Calculated properties

| crystal | space group | experiment | method | remark | net magnetization [μ_B/atom] |
|---|---|---|---|---|---|
| ZnS | P42/mnm | - | DFT (r2SCAN) | - | 0.00 |
| Li3Au2Sn2 intermetallic | P-4m2 | - | DFT (r2SCAN) | - | 0.00 |
| Sn3Te4 | R-3m | - | rev-vdW-DF2 | - | 0.00 |
| mercury telluride HgTe | P-3m1 | - | r²SCAN+rVV10 | - | 0.00 |
| ThAu2 | P6/mmm | - | DFT (r2SCAN) | - | 0.00 |
| MgBi2 | I4122 | - | r²SCAN+rVV10 | - | 0.00 |
| rhodium palladium cadmium silicide Rh4Pd6CdSi5 | Pm | - | DFT (r2SCAN) | - | 0.00 |
| TiSnSi2Se6 | P-31c | - | r²SCAN+rVV10 | - | 0.00 |
| Y11Fe12C18 | I4/mmm | - | DFT (r2SCAN) | the magnetic order is undecided | 0.00 |
| titanium niobium vanadium oxide Ti2Nb4V4O11 | C2/m | - | r²SCAN+U | - | 0.00 |
| ZrMnFe4 | F-43m | - | DFT (r2SCAN) | - | 2.01 |
| copper hafnium tantalum oxide Cu3HfTa3O11 | R-3c | - | r²SCAN+U | - | 0.00 |
| FePd3 intermetallic | R-3m | FePd3 (Pm-3m): saturation moment per atom 1.09 μB (experimental moment per formula unit) | DFT (r2SCAN) | - | 1.10 |
| Ba2ZrTeO6 | R3m | - | DFT (r2SCAN) | - | 0.00 |
| barium lead titanium oxide BaPbTi2O6 | R3m | - | r²SCANh | - | 0.00 |
| copper tantalum selenide Cu3TaSe4 | P-43m | - | B3LYP | - | 0.00 |
| Ta4C3Se2 | P-3m1 | - | r²SCAN+D4 | - | 0.00 |
| lithium niobium oxide LiNb3O8 | P21/c | - | DFT (r2SCAN) | - | 0.00 |
| B2 ScPt | Pm-3m | - | DFT (PBEsol) | - | 0.00 |
| TiTa4Al3 intermetallic | I4/mcm | - | DFT (r2SCAN) | - | 0.00 |
| LaMg2Pd intermetallic | Cmcm | - | DFT (r2SCAN) | - | 0.00 |
| niobium phosphide NbP2 | C2/m | - | DFT (r2SCAN) | - | 0.00 |
| U2Mo intermetallic | P6/mmm | - | r²SCAN+rVV10 | - | 0.00 |
| TiGeAs | P4/nmm | - | DFT (PBEsol) | - | 0.00 |
| Tl2ReTcSe4 | R-3 | - | r²SCAN+rVV10 | - | 0.00 |
| silver oxide AgO | C2/c | - | DFT (PBEsol) | - | 0.00 |
| PdBe2 | R-3m | - | DFT (PBEsol) | - | 0.00 |
| LiAlW7Si13N28 | R3 | - | DFT (r2SCAN) | - | 0.00 |
| hafnium zirconium rhodium antimonide HfZrRh2Sb2 | P-4m2 | - | DFT (r2SCAN) | - | 0.00 |
| Tl2GaGe2Si2BO12 | I-4 | - | DFT (r2SCAN) | - | 0.00 |
| indium sulfide In2S3 | R-3m | - | r²SCAN+rVV10 | - | 0.00 |
| chromium oxide Cr12O17 | C2 | - | r²SCAN+U | - | 0.00 |